Calculations on the zinc indium aluminum oxide Zn₃InAlO₆ (R3m, #160) (+2% uniaxial strain along [0001]) with r²SCAN (remark: without LO-TO splitting) yield a top zone-centre optical mode of 671 cm^-1.
With GGA-PBEsol, we obtain for the hafnium platinum silicide HfPtSi (Pnma, #62) (+1% biaxial strain in the (001) plane) (remark: without LO-TO splitting) a top zone-centre optical mode of 390 cm^-1.
When SiO2 (rutile (stishovite), P42/mnm) is measured, the highest zone-centre phonon is 967 cm⁻¹ (Raman scattering). With non-SCC DFTB (tight binding), we obtain for β-tridymite silicon(IV) oxide (remark: without LO-TO splitting) a top zone-centre optical mode of 1277 cm^-1.
Calculations on WC-type tantalum(III) nitride (-0.5% biaxial strain in the (0001) plane) with GGA-PBE (remark: without LO-TO splitting) yield a top zone-centre optical mode of 537 cm^-1.
Calculations on EuPb3 (Pm-3m) with SevenNet-0 (machine-learned potential) (remark: not the ground state; without LO-TO splitting) yield a top zone-centre optical mode of 60 cm^-1.
Calculations on hcp copper (P6₃/mmc, #194) (+1% biaxial strain in the (0001) plane) with GFN1-xTB (tight binding) (remark: without LO-TO splitting) yield a top zone-centre optical mode of 150 cm^-1.
With RPBE, we obtain for the Ag-In compound AgIn (P6̄m2, #187) (+0.75% uniaxial strain along [11-20]) (remark: without LO-TO splitting) a top zone-centre optical mode of 138 cm^-1.
Calculations on Al₃As₂Sb (P3m1, #156) (-0.5% biaxial strain in the (0001) plane) with SevenNet-0+D3(BJ) (machine-learned potential) (remark: without LO-TO splitting) yield a top zone-centre optical mode of 344 cm^-1.
With PET-OMat-S+D3(BJ) (machine-learned potential), we obtain for the tin hafnium oxide SnHfO₄ (Cmmm, #65) (remark: without LO-TO splitting) a top zone-centre optical mode of 754 cm^-1.
With GGA-PBEsol, we obtain for Zn₄OSe₃ (R3m, #160) (remark: without LO-TO splitting) a top zone-centre optical mode of 499 cm^-1.
Calculations on the Au-Al compound AuAl (Fd3̄m, #227) with MACE-MPA-0 (machine-learned potential) (remark: without LO-TO splitting) yield a top zone-centre optical mode of 229 cm^-1.
With MACE-MPA-0 (machine-learned potential), we obtain for the lanthanum iridium germanide LaIr₃Ge₂ (P6/mmm, #191) (+3% uniaxial strain along [1-100]) (remark: without LO-TO splitting) a top zone-centre optical mode of 227 cm^-1.
Calculations on the niobium rhenium molybdenum sulfide NbReMo₂S₈ (P6̄m2, #187) with rVV10 (remark: without LO-TO splitting) yield a top zone-centre optical mode of 431 cm^-1.
With PET-OMAD-S+D3(BJ) (machine-learned potential), we obtain for In2PAs (P3m1) (remark: without LO-TO splitting) a top zone-centre optical mode of 310 cm^-1.
Calculations on the hafnium zirconium nitride HfZrN₂ (P6̄m2, #187) (+3.6% uniaxial strain along [0001], other dimensions held) with PET-MAD-S 1.6 (machine-learned potential) (remark: without LO-TO splitting) yield a top zone-centre optical mode of 590 cm^-1.
Calculations on Pt₆Ge₂Si (P6̄, #174) with GGA-PBEsol (remark: without LO-TO splitting) yield a top zone-centre optical mode of 363 cm^-1.